DFT-r2SCAN predicts that Sc1 Sr1 Te4 Y1 in P2/m, no. 10 ((001)-plane biaxial strain: +1.6%) has an energy relative to the unstrained cell of 3.908 meV/atom and a mean in-plane stress, positive in tension of 1.064 GPa.

DFT-HSE06 predicts that Sc2MnNbO7 in Cm (remark: doubtful) has a hole mass (harmonic mean over directions) of 3.792 m_e.

r2SCAN+D3(BJ)-ATM gives LiO in P-6m2 a calculated band gap of 2.36 eV. Measurements on LiO (P63/mmc) find an optical gap of 3.0 eV (powder, 295 K, UV/Vis diffuse reflectance).

SevenNet-0 (machine-learned potential) predicts that As2 Cs1 K2 Rb3 in P3m1, no. 156 has a volume of 43.5 Å³ per atom.